Calculations on Ga4In3P5As2 (space group R3m) (+1.5% biaxial strain in the (0001) plane) with PBEsol yield an energy relative to the unstrained cell of 4.518 meV/atom and a mean in-plane stress, positive in tension of 2.123 GPa.
With optB88-vdW, we obtain for B2 PdAl (+0.8% biaxial strain in the (001) plane) (remark: doubtful: the k-mesh, or the interpolation on it, may be too coarse) an energy relative to the unstrained cell of 0.168 meV/atom and a mean in-plane stress, positive in tension of 0.600 GPa.
Calculations on CrTe2 (space group Pnnm) with PBEsol+SOC (remark: not the ground state) yield a net magnetic moment of 0.00 μB per atom. Measurements on CrTe2 (P-3m1) find a saturation moment per atom of 0.5667 μB.
Calculations on CSe2 (space group Cmce) with HSE06+D3 (remark: doubtful) yield a mean electron effective mass of 1.49 electron masses.
With PET-OMAD-S+D3(BJ) (machine-learned potential), we obtain for ordered AlP0.4As0.2Sb0.4 (space group I-4m2, #119) a bulk modulus of 70 GPa.
With MACE-MPA-0 (machine-learned potential), we obtain for ZrNbMo2N4 (space group P-3m1, #164) a lowest optical phonon at the zone centre (negative if imaginary) of -59.26 cm⁻¹.
With PBEsol, we obtain for Cd2Sn2SiO8 (space group C2/m) (at 7.5 GPa) a volume of 12.0 Å³ per atom.
With rVV10, we obtain for CGa4Cl6O (space group R3m) (at 1 GPa) a hole mass (harmonic mean over directions) of 1.150 m_e.
Calculations on C28H24N2O4S4 (space group P-1, #2) (at 2 GPa) with r2SCAN+D3(BJ) yield a lattice constant a of 4.519 Å, a lattice constant b of 10.65 Å, a lattice constant c of 12.27 Å, a density of 1.713 g/cm³, a mean distance to the nearest neighbour of 1.201 Å and a shortest distance from H to its first shell of neighbours of 1.078 Å.
With r2SCAN, we obtain for ordered GaP0.2As0.8 (space group Imm2, #44) (+3% biaxial strain in the (001) plane) an energy relative to the unstrained cell of 14.91 meV/atom and a mean in-plane stress, positive in tension of 3.477 GPa.
With PET-OMAD-S (machine-learned potential), we obtain for Ba2CuO3 (space group Immm, #71) (-1.6% biaxial strain in the (001) plane) an energy relative to the unstrained cell of 4.288 meV/atom and a mean in-plane stress, positive in tension of -2.637 GPa.
Calculations on TaRh6Au2 (space group Immm, #71) with r2SCAN yield a density of states within about 0.2 eV of the Fermi level of 1.044 states/eV per atom.